Simulation summary

With PBEsol, we obtain for Hg1 Pb2 S1 Te2 (space group P3m1) a volume of 38 Å³/atom.

Calculations on Mo3 S4 Se4 W1 (space group P3m1) ((0001) plane strained biaxially by +1%) with r2SCAN+D3(BJ) yield a volume of 19 Å³/atom.

With PBEsol, we obtain for C4 Ti3 W1 (space group R-3m) ((0001) plane strained biaxially by -1%) a volume of 10 Å³/atom.

Calculations on As1 Cd2 I1 (space group R3m) with r2SCAN yield a volume of 34 Å³/atom.

Calculations on H1 Na2 O4 P1 (space group P21) with PET-OMat-S (machine-learned potential) yield a volume of 12 Å³/atom.

With PBE, we obtain for Al1 As6 Ga5 (space group C222) ((001) plane strained biaxially by +1%) a volume of 24 Å³/atom.

Calculations on Co2 Ir1 (space group I4/mmm) with PW91 yield a volume of 12 Å³/atom.

Measurements on unstrained MoN (P63mc) find a volume of 10.01 Å³/atom (diffraction). With revPBE, we obtain for MoN (space group P63/mmc) (-1% biaxial strain in the (0001) plane) a volume of 10 Å³/atom.